Calculated properties

YScHf<sub>2</sub>P<sub>4</sub> in P2/m, neutral antisite Hf on the Sc sublattice, 32-atom cell by PBEsol -> near-Fermi-level density of states (DOS, window half-width ≈ 0.4 eV) 0.343 states/eV per atom
TaMo<sub>3</sub> in P4/mmm by r2SCAN+D3(BJ)-ATM+SOC -> near-Fermi-level density of states (DOS, window half-width ≈ 0.4 eV) 0.477 states/eV per atom
rocksalt ZrN in Fm-3m, neutral Zr vacancy, 32-atom cell by r2SCAN -> near-Fermi-level density of states (DOS, window half-width ≈ 0.4 eV) 0.313 states/eV per atom
MgPtPd<sub>2</sub> in P4/mmm, Li on the Pd site, 1 in 16 by HSE06 -> near-Fermi-level density of states (DOS, window half-width ≈ 0.4 eV) 0.526 states/eV per atom
Ag<sub>7</sub>Al<sub>3</sub> in P-1, Zn on the Al site (next to 12 Ag), 1 in 9 by r2SCAN+SOC -> near-Fermi-level density of states (DOS, window half-width ≈ 0.4 eV) 0.261 states/eV per atom
Ni<sub>5</sub>Pd<sub>3</sub>B<sub>4</sub> in Cm by BEEF-vdW -> near-Fermi-level density of states (DOS, window half-width ≈ 0.4 eV) 0.467 states/eV per atom
MoB<sub>3</sub> in R-3m, Ga on the B site, 1 in 24 by PBEsol -> near-Fermi-level density of states (DOS, window half-width ≈ 0.4 eV) 0.139 states/eV per atom
Fe<sub>2</sub>AlB<sub>2</sub> in P4/mbm by HSE06 -> near-Fermi-level density of states (DOS, window half-width ≈ 0.4 eV) 0.151 states/eV per atom, spin polarisation near the Fermi level -4.74 %, largest atomic spin magnetic moment 1.773 Bohr magnetons [experimental value: Fe2AlB2 (orthorhombic Fe2AlB2 type, Cmmm): ordered moment 1.4 μB (for Fe, neutron powder diffraction)]
LaPtInGa<sub>2</sub> in P4/nmm by r2SCAN+SOC -> near-Fermi-level density of states (DOS, window half-width ≈ 0.4 eV) 0.413 states/eV per atom
Ta2V2Si4As3P in I4mm by r2SCAN+SOC -> near-Fermi-level density of states (DOS, window half-width ≈ 0.4 eV) 0.243 states/eV per atom
Ba2Au3Zn4Sn in P-4m2 by r2SCAN -> near-Fermi-level density of states (DOS, window half-width ≈ 0.4 eV) 0.469 states/eV per atom
Ti<sub>2</sub>Pd<sub>3</sub>Te<sub>8</sub>Se<sub>2</sub> in P3m1 by rVV10 -> near-Fermi-level density of states (DOS, window half-width ≈ 0.4 eV) 0.672 states/eV per atom
V5S8 in C2/m, Mn substituting for V (site 3 of 3), 1 in 10 by r2SCAN (remark: doubtful: the cells may be in different spin or electronic states, so their differences needn't come from the stated change) -> near-Fermi-level density of states (DOS, window half-width ≈ 0.4 eV) 0.335 states/eV per atom
Ca<sub>4</sub>MgAg in P4/mmm by LDA -> near-Fermi-level density of states (DOS, window half-width ≈ 0.4 eV) 0.903 states/eV per atom
La<sub>3</sub>Cu<sub>2</sub>Al<sub>3</sub> in P2<sub>1</sub>/m, Pb on the Al site (9-fold site), 1 in 12 by r2SCAN -> near-Fermi-level density of states (DOS, window half-width ≈ 0.4 eV) 0.687 states/eV per atom
Rh<sub>3</sub>Zn in P6<sub>3</sub>/mmc, neutral C interstitial defect, 24-atom cell by PBEsol -> near-Fermi-level density of states (DOS, window half-width ≈ 0.4 eV) 1.033 states/eV per atom
φ-AgIn<sub>2</sub> in I4/mcm, Y on the In site, 1 in 16 by MS1 -> near-Fermi-level density of states (DOS, window half-width ≈ 0.4 eV) 0.375 states/eV per atom
TaSnS3Se in P3m1, N substituting for S (site 2 of 3), 1 in 12 by r2SCAN+D3(BJ) -> near-Fermi-level density of states (DOS, window half-width ≈ 0.4 eV) 0.387 states/eV per atom
L12 TiIr3 in Pm-3m, Mn substituting for Ir, 1 in 24 by PBEsol -> near-Fermi-level density of states (DOS, window half-width ≈ 0.4 eV) 0.730 states/eV per atom, spin polarisation near the Fermi level -1.25 %, cell spin magnetic moment 2.461 Bohr magnetons, largest atomic spin magnetic moment 2.685 Bohr magnetons
MgPtIn<sub>4</sub> in I4/mcm, Al on the Pt site, 1 in 4 by PBEsol -> near-Fermi-level density of states (DOS, window half-width ≈ 0.4 eV) 0.306 states/eV per atom
La<sub>2</sub>Pd<sub>6</sub>Zn in P-3m1, neutral Pd vacancy, 27-atom cell by HSE06 -> near-Fermi-level density of states (DOS, window half-width ≈ 0.4 eV) 0.211 states/eV per atom
Mg3YCu8 in Cm by LDA -> near-Fermi-level density of states (DOS, window half-width ≈ 0.4 eV) 0.450 states/eV per atom
Mg<sub>5</sub>CuZn<sub>4</sub> in P4/mmm, neutral O interstitial defect, 40-atom cell by HSE06 -> near-Fermi-level density of states (DOS, window half-width ≈ 0.4 eV) 0.246 states/eV per atom
ordered Pt<sub>3</sub>Si<sub>0.5</sub>Ge<sub>0.5</sub> in Cm by r2SCAN -> near-Fermi-level density of states (DOS, window half-width ≈ 0.4 eV) 0.324 states/eV per atom, enthalpy of mixing ΔH<sub>mix</sub> from the C2/m end members Pt<sub>3</sub>Si and Pt<sub>3</sub>Ge 3.409 meV atom⁻¹
211 MAX phase Nb<sub>2</sub>AlC, Mg on the Al site, 25% Mg by vdW-DF-cx -> near-Fermi-level density of states (DOS, window half-width ≈ 0.4 eV) 0.434 states/eV per atom
Ca<sub>3</sub>Pt<sub>2</sub>Ni<sub>7</sub> in R-3m, neutral Ca vacancy (16-fold site), 36-atom cell by PBEsol -> near-Fermi-level density of states (DOS, window half-width ≈ 0.4 eV) 1.175 states/eV per atom, spin polarisation near the Fermi level -19.51 %, largest atomic spin magnetic moment 0.319 Bohr magnetons
Hf<sub>5</sub>Te<sub>4</sub> in I4/m, Mo on the Hf site (12-fold site), 1 in 15 by vdW-DF3-opt2 -> near-Fermi-level density of states (DOS, window half-width ≈ 0.4 eV) 0.523 states/eV per atom
SrCa<sub>8</sub>Mg<sub>4</sub> in C2/m by HSE06 -> near-Fermi-level density of states (DOS, window half-width ≈ 0.4 eV) 0.780 states/eV per atom
Ni8CuAu in C2/m by LDA -> near-Fermi-level density of states (DOS, window half-width ≈ 0.4 eV) 1.513 states/eV per atom, spin polarisation near the Fermi level -56.23 %, largest atomic spin magnetic moment 0.606 Bohr magnetons
B<sub>6</sub>N<sub>3</sub>P<sub>2</sub>As in P3m1 by PBEsol -> near-Fermi-level density of states (DOS, window half-width ≈ 0.4 eV) 0.053 states/eV per atom
NbVAl<sub>2</sub> in P4/mmm, neutral vanadium vacancy, 32-atom cell by HSEsol -> near-Fermi-level density of states (DOS, window half-width ≈ 0.4 eV) 0.452 states/eV per atom
YMo2Si2C in P4/mmm, Ge substituting for Si, 1 in 16 by PBEsol -> near-Fermi-level density of states (DOS, window half-width ≈ 0.4 eV) 0.536 states/eV per atom